r2SCAN run on CrBaF7 (P21/c, no. 14) finished: V/N = 15.7 Å³ per atom
r²SCAN+rVV10 run on GaCu3Te4 (Pmn21, no. 31) finished: V/N = 25.6 Å³ per atom
r2SCAN run on Ti4ZnN3 (P63/mmc, no. 194) finished: V/N = 11.2 Å³ per atom
r2SCAN run on Hg2Ge2AsP3 (C2, no. 5) finished: V/N = 23.1 Å³ per atom
r2SCAN run on Sc2MnO4 (Fd-3m, no. 227) finished: V/N = 12.3 Å³ per atom
r²SCAN+U+rVV10 run on Li2Co3O6 (Cc) finished: V/N = 8.7 Å³ per atom
r2SCAN run on Fe5B2 (Cmmm) finished: V/N = 9.7 Å³ per atom
r²SCAN+rVV10 run on HgY3Te2 (Immm, no. 71) finished: V/N = 28.7 Å³ per atom
r2SCAN run on Sr5Ge2N6 (C2/c, no. 15) finished: V/N = 17.5 Å³ per atom
r²SCAN+rVV10 run on 1T-TiTe2 (P-3m1, no. 164) finished: V/N = 27.3 Å³ per atom [experiment: volume = 26.76 Å³/atom (diffraction)]
r2SCAN run on CaZr3O (Cmcm) finished: V/N = 20.8 Å³ per atom
r2SCAN run on Nb5W3 (P4/mmm) finished: V/N = 17.1 Å³ per atom